| Crystal | Symmetry | Case | Theory | Remark | E_vac − E_F [eV] | expt. |
|---|---|---|---|---|---|---|
| (0 1 0)-oriented NiAl₃ surface | #12 | 6.9 Å film | PBEsol | - | 4.2 | - |
| (0 0 1)-oriented fcc Au surface | - | 6.1 Å film | PBEsol | - | 5.3 | work function = 5.47 eV (fcc, single crystal, (001) face) |
| ScGeSbTe4 | - | neutral Te-on-Sc antisite in a sheet, 28-atom cell | PBEsol | - | 5.0 | - |
| (0 1 0)-oriented ordered Hf₀.₅Zr₀.₅N surface | #12 | 6.5 Å film | PW91 | - | 2.8 | - |
| (1 0 1)-oriented Zr₂Si surface | #140 | 10.3 Å film | PBEsol | - | 3.4 | - |
| (1 0 0)-oriented TiVO₄ surface | #113 | 9.1 Å film | WC | doubtful | 5.5 | - |
| (0 0 1)-oriented CoP surface | #62 | 13.7 Å film | revPBE | - | 4.9 | - |
| (11-20)-oriented LiGeSi surface | #160 | 7.7 Å film | PBE | - | 3.4 | - |
| graphite (C) | #194 | 2D form, 5 layers | LDA | - | 4.5 | C (P63/mmc): work function = 4.8 eV (film, 7 layers, Kelvin probe force microscopy in ultra-high vacuum) |
| (1 0 0)-oriented HfZrN surface | #31 | 4.9 Å film | r2SCAN | - | 3.4 | - |
| NiPd | R-3m | (11-20) surface, 8.1 Å film | PBE | - | 4.6 | - |
| (0001)-oriented MoPb₂ surface | #181 | 7.6 Å film | HSE06 | - | 3.9 | - |
| (11-20)-oriented SnPbGe₂ surface | #160 | 6.7 Å film | PBE+D3(BJ) | - | 4.7 | - |
| TaSi₂ | - | (0001) surface slab, about 9 Å thick, with As for the outermost Si | PBEsol | - | 4.5 | - |
| (1 1 0)-oriented Fe₃MnPtNi surface | #99 | 5.4 Å film | BLYP | - | 4.1 | - |
| (1 0 1)-oriented TiV₄Si₃ surface | #140 | 10.6 Å film | LDA | - | 4.5 | - |